Computed values

With LDA, we obtain for Hg4ZnTe5 (Imm2) a volume per atom of 31.8 Å³/atom.

With MACE-MPA-0 (machine-learned potential), we obtain for monoclinic cobalt(II) tantalate (C2/m) a volume per atom of 12.7 Å³/atom. Experiment gives CoTa2O6 (P42/mnm) a volume of 11.43 Å³/atom (diffraction).

Calculations on monoclinic zirconium titanium selenide ZrTiSe4 (P2/m) with PBE+D3(BJ) yield a volume per atom of 22.4 Å³/atom. As measured, it has a volume of 23.13 Å³/atom (diffraction).

Calculations on Hf4CN3 (Pm-3m) with r2SCAN yield a volume per atom of 11.8 Å³/atom.

With PET-MAD-S 1.6+D3(BJ) (machine-learned potential), we obtain for trigonal Al2CS (P3m1) a volume per atom of 15.2 Å³/atom.

With MACE-MPA-0 (machine-learned potential), we obtain for LaY3Ta2Nb2O16 (C2) a volume per atom of 13.1 Å³/atom.

With PET-OMat-S (machine-learned potential), we obtain for zinc-blende InP (F-43m) a volume per atom of 26.5 Å³/atom. In the lab, it shows a volume of 25.03 Å³/atom (diffraction).

Calculations on hexagonal RhCo intermetallic (P-6m2) with PBEsol yield a volume per atom of 12.3 Å³/atom.

With MACE-MPA-0+D3(BJ) (machine-learned potential), we obtain for tetragonal Pb2Cs2BrCl5 (I4/mmm) a volume per atom of 37.6 Å³/atom.

With PET-OMat-S (machine-learned potential), we obtain for CoAuInBi (Pmn21) (remark: doubtful: it relaxed to a cell whose proportions differ from the given one's by over 8%) a volume per atom of 21.1 Å³/atom.

With PBE, we obtain for trigonal zirconium titanium nitride ZrTi2N3 (P-3m1) a volume per atom of 10.5 Å³/atom.

With PET-OMat-S (machine-learned potential), we obtain for monoclinic Fe3NiAu4 intermetallic (P2/m) a volume per atom of 15.0 Å³/atom.

With PBEsol, we obtain for half-Heusler HfPtGe (F-43m) a volume per atom of 19.0 Å³/atom.

Calculations on tetragonal In2PN (P-4m2) with PBE yield a volume per atom of 20.8 Å³/atom.

Calculations on monoclinic gallium aluminum antimonide Ga5AlSb6 (Cm) with PBE yield a volume per atom of 30.1 Å³/atom.

With PBE, we obtain for triclinic In5AlP2As3Sb (P1) a volume per atom of 28.4 Å³/atom.